First-principles data

beta-HfBaP2O8
functional: r2SCAN meta-GGA
mean atomic volume: 15 A^3/atom

WGeSi (space group C2/c)
functional: DFT (PBEsol)
density of states within about 0.2 eV of the Fermi energy: 0.386 states/eV per atom
Hill shear modulus: 102.3 GPa
VRH-averaged elastic modulus E: 263.7 GPa
isotropically averaged Drude plasma energy: 3.577 eV
mean ρ0 × λ over crystal directions: 18.35 10⁻¹⁶ Ω m²
Poisson's ratio (Voigt–Reuss–Hill average): 0.289

SnInAuZr (space group No. 47)
functional: DFT-LDA
density of states within about 0.2 eV of the Fermi energy: 0.431 states/eV per atom
mean Fermi velocity ⟨vF⟩: 5.934 10⁵ m/s

GeO2 (space group No. 14)
functional: HSE06 hybrid DFT
remark: without LO-TO splitting
maximum zone-center phonon frequency (no LO-TO splitting): 991 cm⁻¹
experiment: GeO2 (rutile-type, P42/mnm): highest zone-centre phonon 873 cm⁻¹ (300 K, micro-Raman spectroscopy)

In2TeS (space group No. 31), -1% strain applied along the [001] axis
functional: r2SCAN meta-GGA
a-axis lattice constant: 4.207 Å
cell length b: 5.252 Å
cell parameter along the c axis: 10.94 Å
ρ_calc: 5.349 g/cm^3
mean nearest-neighbour distance: 2.616 Å
shortest bond length from S to its first coordination sphere: 2.518 Å

Ag2KPS4 (space group No. 121)
functional: r2SCAN meta-GGA
mean atomic volume: 23 A^3/atom
experiment: volume 22.56 Å³/atom (diffraction)

Mg3Te2Se (space group No. 71)
functional: SevenNet-l3i5 (machine-learned potential)
formation enthalpy: -0.9 eV/atom

Ag2SrS2 (space group No. 164)
functional: vdW-DF3-opt1
mean atomic volume: 21 A^3/atom

CrB-type CoY
functional: SevenNet-l3i5 (machine-learned potential)
mean atomic volume: 20 A^3/atom

Al3InP2SbAs (space group No. 8)
functional: DFT (PBEsol)
HV (empirical estimate): 5.279 GPa
polycrystalline longitudinal elastic wave velocity vl: 5.444 km s⁻¹
transverse acoustic velocity vT in polycrystalline form: 2.995 km s⁻¹
ΘD (elastic): 343.6 K

Ge2Si (space group No. 119)
functional: GFN1-xTB (tight binding)
mean atomic volume: 24 A^3/atom

RuMoZr (space group No. 107)
functional: DFT (PBEsol)
room-temperature resistivity: 37 uOhm cm

Ca2GaSbO6 (space group C2/m)
functional: r2SCAN meta-GGA
lowest q = 0 optical phonon frequency ν_opt (minus sign if imaginary): 89.14 cm⁻¹

Te (space group No. 148)
functional: DFT (PBEsol)
ΘD (elastic): 167.9 K
experiment: Te (P3121): Debye temperature 153 K (low-temperature value)

Zn2Ca (space group No. 227)
functional: HSE06 hybrid DFT
mean atomic volume: 21 A^3/atom

SrGeSeO6 (space group P312)
functional: evGW0@r2SCAN
computed band gap: 5.9 eV

Cu2STe (space group No. 115)
functional: MACE-MPA-0 (machine-learned potential)
bulk modulus K: 61 GPa

CuNCO (space group No. 11)
functional: mBJ
remark: doubtful
CBM effective mass: 1.69 mₑ

Li2RbF3 (space group No. 139)
functional: HSE06 hybrid DFT
formation enthalpy: -2.9 eV/atom

HgI (space group No. 139)
functional: SCAN0
computed band gap: 2.5 eV
experiment: band gap 2.37 eV (at 300 K, by optical absorption, on a single crystal)

WP2 (space group C2/m)
functional: HSE06 hybrid DFT
density of states within about 0.2 eV of the Fermi energy: 0.185 states/eV per atom

SnInCu2Ba (space group No. 119)
functional: PET-MAD-S 1.6 (machine-learned potential)
single-crystal elastic constant C44: 36.23 GPa
Poisson's ratio (Voigt–Reuss–Hill average): 0.275
polycrystalline longitudinal elastic wave velocity vl: 3.579 km s⁻¹
transverse acoustic velocity vT in polycrystalline form: 1.995 km s⁻¹
ΘD (elastic): 230.8 K

Co2CaSiSb (space group No. 107)
functional: DFT-LDA
remark: doubtful: it includes the strain energy of another functional's geometry
formation enthalpy: -0.5 eV/atom

Sc2O3 (space group No. 60)
functional: HSE06 hybrid DFT
computed Eg^dir: 5.476 eV
experiment: Sc2O3 (cubic, Ia-3): band gap 6.0 eV

GaBP2 (space group No. 115), P = 8 GPa
functional: LC-ωPBE
computed Eg^dir: 5.887 eV

Sc2InAl2N5 (space group C2/m), +1% biaxial strain in the (001) plane
functional: PET-OMat-S (machine-learned potential)
ΔE vs. the undeformed cell: 2.477 meV per atom
⟨σ∥⟩ (tension positive): 3.642 GPa

Ga2YSr (space group No. 38), lattice parameters set to SrCaGa2 values
functional: WC
density of states within about 0.2 eV of the Fermi energy: 0.780 states/eV per atom
mean Fermi velocity ⟨vF⟩: 3.138 10⁵ m/s

V4Zr3HfGe4 (space group No. 107)
functional: HISS
mean atomic volume: 16 A^3/atom

BaVN3 (space group Cmcm), at 8 GPa
functional: PBEsol+DMFT
maximum long-time d-shell magnetic moment in the paramagnetic phase: 0.000 μ_B
max. instantaneous d moment: 1.626 μ_B

AlGaIn2P4 (space group No. 156)
functional: PET-MAD-S 1.6 (machine-learned potential)
mean atomic volume: 23 A^3/atom

Cs2HfBr6 (space group R-3m)
functional: DFT-LDA
remark: doubtful: it includes the strain energy of another functional's geometry
formation enthalpy: -2.1 eV/atom
experiment: Cs2HfBr6 (Fm-3m): formation enthalpy -1793 kJ/mol, or -2.065 eV/atom (298 K)

Ga4InPSb4 (space group No. 82)
functional: BEEF-vdW
mean atomic volume: 30 A^3/atom